Simulation summary

Compound  Space group  Case  Theory  Result  experimental value
WGeSi  No. 107  at 6 gigapascals  DFT-PBEsol  density of states N(E) averaged over approximately EF ± 0.2 eV 0.144 states/eV per atom; mean carrier speed at the Fermi energy 5.188 10⁵ m/s  -
Cd₅SeTe₄  No. 139  at 1 gigapascals  DFT (r2SCAN)  relative change in volume ΔV/V0 -1.754 %  -
ruthenium tetroxide  No. 15  -  PET-OMat-S+D3(BJ) (machine-learned potential)  atomic volume 16 Å³ per atom  -
PtPb  P63/mmc  -1% biaxial strain in the (10-10) plane  PET-MAD-S 1.6 (machine-learned potential)  atomic volume 22 Å³ per atom  unstrained PtPb (P63/mmc): volume = 21.49 Å³/atom (diffraction)
HfNbO₄ (hafnium niobium oxide)  No. 115  -0.75% [100] uniaxial strain  DFT-PBEsol  density of states N(E) averaged over approximately EF ± 0.2 eV 0.651 states/eV per atom; energy relative to the unstrained structure 0.591 meV/atom; σ (uniaxial, tension positive) -2.236 GPa  -
ScGaSi₂O₇  No. 5  -  DFT (r2SCAN)  theoretical E_gap 4.9 eV  -
Ga₂AlP₃ (gallium aluminum phosphide)  No. 44  -  HSE06@PBE  theoretical minimum direct band gap 2.808 eV  -
LaLuAl₂O₆ (lanthanum lutetium aluminum oxide)  No. 164  at 6 gigapascals  DFT-PBEsol  hole effective mass (harmonic mean over directions) 1.999 m0  -
Pd₃Ni₃GeSi₂  No. 174  -  DFT (r2SCAN)  atomic volume 13 Å³ per atom  -
InTe  R3m  -  SevenNet-l3i5+D3(BJ) (machine-learned potential)  atomic volume 35 Å³ per atom  InTe (Fm-3m): volume = 29.22 Å³/atom (diffraction)
Al₃B₅N₈  No. 38  at 4 gigapascals  r²SCAN+rVV10  conduction-band effective mass 0.57 m0  -
CdHgSe2  P-4m2  -  HSEsol  theoretical minimum direct band gap 0.558 eV  -
Co-Cu compound Co₃Cu₂  No. 164  -  MEAM (force field)  atomic volume 11 Å³ per atom  -
titanium disilicide  No. 139  same cell size and shape as TiAl₂  DFT-PBEsol  density of states N(E) averaged over approximately EF ± 0.2 eV 1.086 states/eV per atom; mean carrier speed at the Fermi energy 3.327 10⁵ m/s; Drude plasma energy ħω_p averaged over directions 5.212 eV; basal-plane Drude plasma energy ħω_p 5.315 eV; free-carrier plasma energy in the c direction 5.001 eV; directionally averaged resistivity–mean free path product 7.824 10⁻¹⁶ Ω m²  unstrained TiSi2 (Fddd): plasma energy = 4.2 eV (optical)
rocksalt lanthanum nitride  -  -  DFT (LDA)  polycrystalline longitudinal sound velocity 5.808 km/s; speed of sound (shear waves, polycrystal) 3.279 km/s; Debye temperature from elastic constants 414.4 K  Debye temperature = 300 K (calorimetric)
hydrogen chloride  No. 107  at 3 gigapascals  r²SCAN+D3(BJ)  lattice constant a 3.549 Å; unit-cell parameter c 4.869 Å; density 1.974 g cm⁻³; average distance from each atom to its closest neighbor 1.284 Å  HCl (solid) at ambient pressure: density = 1.503 g/cm³ (78 K)